Q: What does LDA give for the (111) surface of Nb [Im-3m] (17.9 Å film) (remark: doubtful)?
A: The average DOS within approximately ±0.2 eV of the Fermi level is 1.343 states/eV per atom.

Q: What does CHGNet 0.3.0 (machine-learned potential) give for the (10-10) surface plane of wurtzite indium mononitride [No. 186] (9.2 Å slab)?
A: The surface energy per unit area is 0.65 J m-2.

Q: What does LDA give for the (100) surface plane of Mg2ZnO3 [No. 11] (5.1 Å slab)?
A: The ionization potential is 6.71 eV.

Task: estimate the PBEsol result for a S-on-N substitution (site 1 of 2) in beta-trisilicon tetranitride (sublattice concentration 1/16).
Answer: substitution energy 5.50 eV

Task: estimate the AM05 result for WMoGe2Si2 [No. 12] (remark: doubtful: it includes the strain energy of another functional's geometry).
Answer: enthalpy of formation -0.33 eV/atom

Q: What does PBEsol give for Hf substituting for Ta in Li2TaNbO6 [R3] (1 in 4)?
A: The total spin magnetic moment of the cell is 1 μB and the largest on-site spin moment is 0.102 μB.

Q: What does PBEsol give for GaSc2AlO6 [No. 146]?
A: The average volume per atom is 10.2 Å^3/atom.

Q: What does PBE give for fcc elemental ruthenium?
A: The average volume per atom is 13.9 Å^3/atom.
In the lab, Ru (P63/mmc) shows a volume of 13.55 Å³/atom (diffraction).